- ScGe2SbS5 (No. 156): rVV10 (remark: without LO-TO splitting) highest phonon wavenumber at q = 0 (without LO–TO splitting) 313 cm^-1
- NaSb (No. 123), +2% biaxial strain in the (001) plane, other dimensions held: DFT (PBEsol) (remark: without LO-TO splitting) highest phonon wavenumber at q = 0 (without LO–TO splitting) 171 cm^-1
- wurtzite AlN (P63mc): DFT (PBE) (remark: without LO-TO splitting) highest phonon wavenumber at q = 0 (without LO–TO splitting) 707 cm^-1; vs observed: AlN (F-43m): highest zone-centre phonon = 646 cm⁻¹ (film, infrared spectroscopic ellipsometry)
- NiAs-type PtSb, +2% biaxial strain in the (11-20) plane, other dimensions held: PET-OMAD-S (machine-learned potential) (remark: without LO-TO splitting) highest phonon wavenumber at q = 0 (without LO–TO splitting) 156 cm^-1